Measurements on Ge2 La1 Mn2 (I4/mmm) find an ordered moment of 3 μB (for Mn, 2 K, neutron diffraction) and a saturation moment per atom of 0.62 μB (single crystal, 0 K, magnetization). DFT-r2SCAN gives Ge2 La1 Mn2 [I4/mmm] a largest local moment of 3.72 μ_B, a μ_0M_s of 0.00 T, an abs((N_↑ − N_↓)/(N_↑ + N_↓)) at E_F of 0.00 % and an energy advantage of parallel spin alignment over the best alternative arrangement of -113 meV per magnetic atom.
DFT-r2SCAN predicts that Bi31CoO32Se16 [P4mm] (remark: the magnetic order is undecided) has a largest local moment of 2.52 μ_B, a μ_0M_s of 0.03 T, an abs((N_↑ − N_↓)/(N_↑ + N_↓)) at E_F of 19 % and an energy advantage of parallel spin alignment over the best alternative arrangement of 0.0 meV per magnetic atom.
DFT-r2SCAN gives Bi1 O7 Ru2 [I2₁2₁2₁] a largest local moment of 1.12 μ_B, a μ_0M_s of 0.00 T, an abs((N_↑ − N_↓)/(N_↑ + N_↓)) at E_F of 0.00 % and an energy advantage of parallel spin alignment over the best alternative arrangement of -63 meV per magnetic atom.
DFT-r2SCAN gives FeCuSn [P4/nmm] a largest local moment of 2.85 μ_B, a μ_0M_s of 0.00 T, an abs((N_↑ − N_↓)/(N_↑ + N_↓)) at E_F of 0.00 % and an energy advantage of parallel spin alignment over the best alternative arrangement of -4 meV per magnetic atom.
DFT-r2SCAN predicts that Ba2 Cu1 N2 Ni2 [Cmce] has a largest local moment of 0.47 μ_B, a μ_0M_s of 0.00 T, an abs((N_↑ − N_↓)/(N_↑ + N_↓)) at E_F of 0.00 % and an energy advantage of parallel spin alignment over the best alternative arrangement of -6 meV per magnetic atom.
r2SCAN+U predicts that Li4 Ni2 O10 Si3 [C2/c] has a largest local moment of 1.71 μ_B, a μ_0M_s of 0.00 T and an energy advantage of parallel spin alignment over the best alternative arrangement of -1 meV per magnetic atom.
r2SCAN+rVV10 gives Mo1 Nb2 O6 [P3̄1m] a largest local moment of 1.57 μ_B, a μ_0M_s of 0.00 T, an abs((N_↑ − N_↓)/(N_↑ + N_↓)) at E_F of 0.00 % and an energy advantage of parallel spin alignment over the best alternative arrangement of -31 meV per magnetic atom.
In the lab, MnFeP (Pnma) shows an ordered moment of 2.6 μB (for Mn). DFT-r2SCAN gives Co2P-type MnFeP a largest local moment of 3.33 μ_B, a μ_0M_s of 1.34 T, an abs((N_↑ − N_↓)/(N_↑ + N_↓)) at E_F of 15 % and an energy advantage of parallel spin alignment over the best alternative arrangement of 15 meV per magnetic atom.
DFT-r2SCAN predicts that Fe8 Ir1 [I4/mmm] has a largest local moment of 2.88 μ_B, a μ_0M_s of 2.40 T, an abs((N_↑ − N_↓)/(N_↑ + N_↓)) at E_F of 52 % and an energy advantage of parallel spin alignment over the best alternative arrangement of 261 meV per magnetic atom.
DFT-r2SCAN predicts that MnFeAl [P63/mmc] has a largest local moment of 3.48 μ_B, a μ_0M_s of 1.73 T, an abs((N_↑ − N_↓)/(N_↑ + N_↓)) at E_F of 41 % and an energy advantage of parallel spin alignment over the best alternative arrangement of 27 meV per magnetic atom.
r2SCAN+rVV10 gives Ag8 Hg8 Mn1 Sb7 Se16 [P1] a largest local moment of 4.06 μ_B, a μ_0M_s of 0.00 T and an energy advantage of parallel spin alignment over the best alternative arrangement of -5 meV per magnetic atom.
DFT-r2SCAN gives Mn1 Pt6 Zr1 [P4/mmm] a largest local moment of 4.20 μ_B, a μ_0M_s of 0.46 T, an abs((N_↑ − N_↓)/(N_↑ + N_↓)) at E_F of 2 % and an energy advantage of parallel spin alignment over the best alternative arrangement of 6 meV per magnetic atom.
DFT-r2SCAN gives half-Heusler TiIrSn a largest local moment of 0.60 μ_B, a μ_0M_s of 0.19 T, an abs((N_↑ − N_↓)/(N_↑ + N_↓)) at E_F of 71 % and an energy advantage of parallel spin alignment over the best alternative arrangement of 30 meV per magnetic atom.
DFT-r2SCAN gives Co1 Cu1 Zr4 [I422] a largest local moment of 0.77 μ_B, a μ_0M_s of 0.00 T, an abs((N_↑ − N_↓)/(N_↑ + N_↓)) at E_F of 0.00 % and an energy advantage of parallel spin alignment over the best alternative arrangement of -6 meV per magnetic atom.
DFT-r2SCAN predicts that A15 V₃Au has a largest local moment of 1.15 μ_B, a μ_0M_s of 0.00 T, an abs((N_↑ − N_↓)/(N_↑ + N_↓)) at E_F of 0.00 % and an energy advantage of parallel spin alignment over the best alternative arrangement of -40 meV per magnetic atom.
r2SCAN+U predicts that O6 Si2 W1 [C2/c] (remark: the magnetic order is undecided) has a largest local moment of 0.91 μ_B, a μ_0M_s of 0.21 T and an energy advantage of parallel spin alignment over the best alternative arrangement of 0.0 meV per magnetic atom.
r2SCAN+U predicts that Mo1 Ni16 O48 Sn15 [P1] (remark: the magnetic order is undecided) has a largest local moment of 1.71 μ_B, a μ_0M_s of 0.24 T and an energy advantage of parallel spin alignment over the best alternative arrangement of -14 meV per magnetic atom.
DFT-PBEsol gives La3 O1 Ti1 [Pm3̄m] a largest local moment of 1.12 μ_B, a μ_0M_s of 0.00 T, an abs((N_↑ − N_↓)/(N_↑ + N_↓)) at E_F of 0.00 % and an energy advantage of parallel spin alignment over the best alternative arrangement of -17 meV per magnetic atom.
DFT-r2SCAN gives Fe15 In1 Pt40 [P1] a largest local moment of 3.46 μ_B, a μ_0M_s of 0.90 T, an abs((N_↑ − N_↓)/(N_↑ + N_↓)) at E_F of 54 % and an energy advantage of parallel spin alignment over the best alternative arrangement of 25 meV per magnetic atom.
r2SCAN+rVV10 gives Ni5Ir [C2/m] a largest local moment of 0.91 μ_B, a μ_0M_s of 0.84 T, an abs((N_↑ − N_↓)/(N_↑ + N_↓)) at E_F of 71 % and an energy advantage of parallel spin alignment over the best alternative arrangement of 53 meV per magnetic atom.
DFT-r2SCAN predicts that La9In3O2 [P-3m1] has a largest local moment of 0.14 μ_B, a μ_0M_s of 0.00 T, an abs((N_↑ − N_↓)/(N_↑ + N_↓)) at E_F of 0.00 % and an energy advantage of parallel spin alignment over the best alternative arrangement of -24 meV per magnetic atom.
r2SCAN+rVV10 predicts that BaEu7Er8Te16 [R-3m] (remark: 4f moments left out; the magnetic order is undecided) has a largest local moment of 6.91 μ_B, a μ_0M_s of 0.08 T, an abs((N_↑ − N_↓)/(N_↑ + N_↓)) at E_F of 0.00 % and an energy advantage of parallel spin alignment over the best alternative arrangement of -1 meV per magnetic atom.
r2SCAN+U predicts that Co1 Cu15 Lu16 O48 [P1̄] (remark: the magnetic order is undecided) has a largest local moment of 1.75 μ_B, a μ_0M_s of 0.03 T and an energy advantage of parallel spin alignment over the best alternative arrangement of 0.0 meV per magnetic atom.
DFT-r2SCAN predicts that B1 Mn1 O3 [C2/c] has a largest local moment of 3.27 μ_B, a μ_0M_s of 0.00 T and an energy advantage of parallel spin alignment over the best alternative arrangement of -5 meV per magnetic atom.
DFT-r2SCAN predicts that τ-Ta₂Co₂₁B₆ has a largest local moment of 2.11 μ_B, a μ_0M_s of 1.01 T, an abs((N_↑ − N_↓)/(N_↑ + N_↓)) at E_F of 40 % and an energy advantage of parallel spin alignment over the best alternative arrangement of 18 meV per magnetic atom.
r2SCAN+rVV10 gives Co(H2PO2)Cl·H2O [Pbca] a largest local moment of 2.56 μ_B, a μ_0M_s of 0.00 T and an energy advantage of parallel spin alignment over the best alternative arrangement of -6 meV per magnetic atom.
DFT-r2SCAN predicts that Mg2ZrCu [P4/mmm] has a largest local moment of 0.43 μ_B, a μ_0M_s of 0.00 T, an abs((N_↑ − N_↓)/(N_↑ + N_↓)) at E_F of 0.00 % and an energy advantage of parallel spin alignment over the best alternative arrangement of -7 meV per magnetic atom.
DFT-r2SCAN predicts that Pb7Ni8FeI8O48 [P1] (remark: the magnetic order is undecided) has a largest local moment of 3.88 μ_B, a μ_0M_s of 0.00 T and an energy advantage of parallel spin alignment over the best alternative arrangement of -24 meV per magnetic atom.
DFT-r2SCAN gives Bi1 Sn1 Ti6 [Pm3̄] a largest local moment of 0.72 μ_B, a μ_0M_s of 0.48 T, an abs((N_↑ − N_↓)/(N_↑ + N_↓)) at E_F of 40 % and an energy advantage of parallel spin alignment over the best alternative arrangement of 12 meV per magnetic atom.
DFT-r2SCAN gives Gd2 Ni1 P2 [P6₃/mmc] (remark: the magnetic order is undecided) a largest local moment of 7.02 μ_B, a μ_0M_s of 1.69 T, an abs((N_↑ − N_↓)/(N_↑ + N_↓)) at E_F of 40 % and an energy advantage of parallel spin alignment over the best alternative arrangement of 1 meV per magnetic atom.
HSEsol predicts that Ni1 O28 Ti4 V7 [R3] (remark: the magnetic order is undecided) has a largest local moment of 2.03 μ_B, a μ_0M_s of 0.09 T and an energy advantage of parallel spin alignment over the best alternative arrangement of 0.0 meV per magnetic atom.
DFT-r2SCAN gives Co7 Y1 Zr1 [R3̄m] a largest local moment of 1.86 μ_B, a μ_0M_s of 0.95 T, an abs((N_↑ − N_↓)/(N_↑ + N_↓)) at E_F of 64 % and an energy advantage of parallel spin alignment over the best alternative arrangement of 64 meV per magnetic atom.